First-principles data

Task: estimate the PBE+D3(BJ) result for hexagonal TiMoSe4 (P-6m2, hexagonal).
Answer: unit-cell parameter a 3.355 Å, c-axis lattice parameter 12.50 Å, volumetric mass density 6.263 g/cm^3, mean nearest-neighbour distance 2.539 Å, distance from molybdenum to the closest atom in its first coordination shell 2.541 Å and maximum first-shell Mo–neighbour separation r_max 2.541 Å

Q: What does rSCAN give for orthorhombic dilithium cuprate (Immm, orthorhombic)?
A: The largest single-site spin moment (m_max) is 0.600 μ_B.
When it is measured, the ordered moment is 0.96 μB (orthorhombic Immm, for Cu, powder neutron diffraction).

Task: estimate the PBEsol result for monoclinic ordered PbS0.5Te0.5 (C2/m, monoclinic) ([001] axis strained uniaxially by -1.5%).
Answer: calculated lowest direct bandgap 0.446 eV

Task: estimate the PBE0@PBE result for tetragonal MgSnO2 (P4mm, tetragonal) (at 4 GPa).
Answer: calculated lowest direct bandgap 3.108 eV

Q: What does PET-OMat-S (machine-learned potential) give for Si6GeC5 (P31m) (-2% biaxial strain in the (0001) plane)?
A: The mean atomic volume is 11.5 Å^3/atom.

Q: What does r2SCAN give for BaFe2PbO6 (P4/mmm) (-2.4% biaxial strain in the (001) plane, other dimensions held)?
A: The magnetic moment per atom is 0.77 μ_B/atom.

Q: What does LDA give for tetragonal Re2B (I4/mcm, tetragonal)?
A: The volumetric mass density is 18.99 g/cm^3, the mean nearest-neighbour distance is 2.305 Å, the unit-cell parameter a is 5.447 Å, the c-axis lattice parameter is 4.518 Å and the mean Re-site bond distance (CN = 15) is 2.675 Å.

Task: estimate the r2SCAN result for rock-salt rubidium chloride (Fm-3m, cubic).
Answer: calculated band gap 5.55 eV
Experimentally, it has a band gap of 8.29 eV.

Q: What does PBE+D3(BJ) give for monoclinic Cd2ZnCl6 (C2/m, monoclinic) (ε_biax = -0.8% in the (010) plane)?
A: The electron effective mass is 0.37 mₑ.

Q: What does MACE-MPA-0 (machine-learned potential) give for tetragonal FeGa2Te4 (P-42m, tetragonal) (ε_biax = +1% in the (001) plane)?
A: The mean atomic volume is 31.5 Å^3/atom.

Task: estimate the PBEsol+D3 result for orthorhombic lanthanum aluminum oxide (Imma, orthorhombic) (remark: doubtful: it includes the strain energy of another functional's geometry).
Answer: total-energy difference E − E_R-3c -0.05 meV/atom

Task: estimate the mBJ result for orthorhombic CaZn3O4 (Fmm2, orthorhombic) (chemically ordered, I-42m).
Answer: calculated band gap 3.34 eV

Q: What does PBE+U give for tetragonal Cu2FeF4 (P4122, tetragonal)?
A: The magnetic moment per atom is 0.00 μ_B/atom.

Task: estimate the PBEsol result for hcp aluminium (P63/mmc, hexagonal).
Answer: mean atomic volume 16.3 Å^3/atom
As measured, Al (Fm-3m) has a volume of 16.60 Å³/atom (diffraction).

Q: What does LDA give for orthorhombic AlB5As6 (Amm2, orthorhombic)?
A: The electron effective mass is 0.14 mₑ.

Q: What does HSE06@PBE give for GeSi3 (C2/m) (-1.5% uniaxial strain along [100]) (remark: doubtful: the k-points may have missed a band edge, or a crossing of bands)?
A: The calculated band gap is 1.03 eV.

Q: What does MACE-MPA-0 (machine-learned potential) give for CoInSn2 (P-6m2)?
A: The bulk modulus B is 60 GPa.

Q: What does PET-OMat-S (machine-learned potential) give for hexagonal iron monoarsenide (P63/mmc, hexagonal)?
A: The mean atomic volume is 14.2 Å^3/atom.
Experimentally, FeAs (Pnma) has a volume of 13.81 Å³/atom (diffraction).

Task: estimate the PBE result for trigonal ordered ZnS0.5Te0.5 (P3m1, trigonal) (at 1.5 GPa).
Answer: relative change in volume ΔV/V_0 -2.679 %

Q: What does MACE-MPA-0 (machine-learned potential) give for tetragonal LaFeGa2O6 (I-42m, tetragonal)?
A: The mean atomic volume is 11.3 Å^3/atom.

Q: What does PET-OMat-S (machine-learned potential) give for tetragonal BaNi2P2 (I4/mmm, tetragonal) (ε_biax = -1% in the (001) plane)?
A: The mean atomic volume is 18.5 Å^3/atom.

Q: What does LDA+U give for orthorhombic Nb3VO8 (Cmmm, orthorhombic) (remark: not the ground state)?
A: The density of states within about 0.4 eV of the Fermi energy is 0.423 states/eV per atom, the DOS spin polarization near E_F is 11.02 % and the largest single-site spin moment (m_max) is 2.168 μ_B.

Task: estimate the PBE+SOC result for K5NaTe3 (P-62m).
Answer: electron effective mass 0.24 mₑ

Task: estimate the PBEsol+D3(BJ) result for a two-dimensional structure of BiSbTe3 (+0.8% in-plane biaxial strain).
Answer: IP 5.02 eV

Q: What does PET-OMat-S (machine-learned potential) give for trigonal In2BAlAs4 (P3m1, trigonal) (remark: without LO-TO splitting)?
A: The maximum zone-center phonon frequency (no LO-TO splitting) is 569 cm⁻¹.

Q: What does PBE0 give for InScN2 (P3m1) (P3m1 order with 50% unlike pairs) (remark: doubtful: it includes the strain energy of another functional's geometry)?
A: The total energy with respect to the P3m1 configuration with 25% unlike-atom pairs is 8.364 meV/atom.

Task: estimate the PBE+U result for monoclinic Na2PtCrF7 (Cc, monoclinic).
Answer: largest single-site spin moment (m_max) 2.980 μ_B

Task: estimate the PBE+D3 result for trigonal LaBiIn2O6 (P-3m1, trigonal) (ε_biax = -2.4% in the (0001) plane).
Answer: electron effective mass 0.49 mₑ

Task: estimate the revTPSS result for Ca3In (Fm-3m).
Answer: ΔH_f -0.22 eV per atom

Q: What does WC give for trigonal In2NP (P3m1, trigonal)?
A: The mean atomic volume is 20.5 Å^3/atom.

Q: What does PW91 give for rhombohedral BePbAs2 (R3m, rhombohedral)?
A: The density of states within about 0.2 eV of the Fermi energy is 0.124 states/eV per atom.

Q: What does PBE give for rhombohedral LaScBiAlO6 (R3, rhombohedral) ([1-100] axis strained uniaxially by -1.2%)?
A: The mean atomic volume is 13.3 Å^3/atom.